Calculated properties

formula; space group; case; functional; remark; result; measured
NiPd2Hf; I4/mmm, no. 139; -; PET-OMat-S (machine-learned potential); -; softest optical mode frequency at q = 0 (negative if unstable) 121.5 cm^-1; -
CdMg3O4; Pmmm, no. 47; under uniaxial strain of +1.5% in the [100] direction; r²SCAN+D3(BJ); without LO-TO splitting; ω_max(Γ) 595 cm^-1; -
Ti2W2S7Se; P3m1, no. 156; +1.5% (0001) biaxial strain; HSE06+D3(BJ); -; average volume per atom 18.1 A^3/atom; -
TiScP2; I4_1/amd, no. 141; using the ScHfP2 cell parameters; r²SCAN; -; "avg. NN distance rNN 2.591 angstrom; average nearest-neighbor distance at the 6-coordinate Ti site 2.611 angstrom"; -
BaSrLa2Pt8; Immm; -; PET-MAD-S 1.6 (machine-learned potential); -; bulk modulus B0 96 GPa; -
Ni2Nb; P6/mmm, no. 191; -; MACE-MPA-0 (machine-learned potential); -; softest optical mode frequency at q = 0 (negative if unstable) 103.1 cm^-1; -
VNi2; Cmcm; -; r²SCAN+SOC; -; "mean density of states in a window of roughly ±0.4 eV centred on EF 0.791 states/eV per atom; maximum local spin moment 0.512 μB; max. abs. orbital moment on a single atom 0.002 μB"; -
CuNi5; P4/mmm, no. 123; using the Ni5Ag cell parameters; BLYP; -; net spin moment 0.49 Bohr magnetons per atom; -
AgNiC4N4; Cmcm, no. 63; -; rev-vdW-DF2+U; -; maximum local spin moment 0.516 μB; -
Al2ZnAu5; Cmmm, no. 65; -; PBEsol; -; mean density of states in a window of roughly ±0.2 eV centred on EF 0.202 states/eV per atom; -
Nb4CN3; Fmm2, no. 42; -; r²SCAN; -; "mean density of states in a window of roughly ±0.4 eV centred on EF 0.360 states/eV per atom; max. Γ phonon freq. (computed cell) 637.1 cm^-1; NbN–NbC mixing energy (P-6m2 endmembers as reference) -28.65 meV atom⁻¹"; -
LaFrO2; P6_3/mmc, no. 194; -; r²SCAN; without LO-TO splitting; ω_max(Γ) 425 cm^-1; -
L12 Co3Ti; -; +2.4% (110) biaxial strain; PET-OMat-S (machine-learned potential); -; average volume per atom 11.8 A^3/atom; unstrained Co3Ti (Pm-3m): volume 11.80 Å³/atom (diffraction)
YSi2TaO8; I-4; -; HSE06; -; calculated direct band gap 5.134 eV; -
BiMgCaBr; R-3m, no. 166; -; PET-MAD-S 1.6+D3(BJ) (machine-learned potential); -; softest optical mode frequency at q = 0 (negative if unstable) 44.29 cm^-1; -
Al2InP3; I-4m2, no. 119; +2% (001) biaxial strain; PBEsol; -; "energy difference ΔE with respect to the unstrained lattice 5.857 meV atom⁻¹; average in-plane stress (σxx + σyy)/2 (tensile > 0) 2.101 GPa"; -
PtSrBaBr; P2_1/m, no. 11; using the BaSrPtI cell parameters; optB88-vdW; -; mean density of states in a window of roughly ±0.2 eV centred on EF 0.404 states/eV per atom; -
BiTe2; C2/m; -; r²SCAN+D3(BJ); -; average nearest-neighbor distance at the 5-coordinate Bi site 3.112 angstrom; -
H2AsPZrO6; P3m1, no. 156; -; MACE-MPA-0+D3(BJ) (machine-learned potential); -; average volume per atom 13.0 A^3/atom; -
SnGe5S2Te4; Cm, no. 8; +2% strain along [100], no Poisson relaxation; PBEsol; -; softest optical mode frequency at q = 0 (negative if unstable) 41.23 cm^-1; -
NbLaSr2O6; C2/m, no. 12; using the Ba2LaNbO6 cell parameters; AM05; -; calculated direct band gap 3.183 eV; -
NbSiAs; P4/nmm, no. 129; -1% (110) biaxial strain; r²SCAN; -; "total EPC strength λ 0.162; mean free path le of conduction electrons at 300 K 13.04 nm"; -
Pt2CsFr3H4; Amm2, no. 38; +1.5% (100) biaxial strain; r²SCAN-L; -; calculated electronic band gap 1.47 eV; -
Mg3STe2; P-3m1; -; r²SCAN; -; average volume per atom 23.3 A^3/atom; -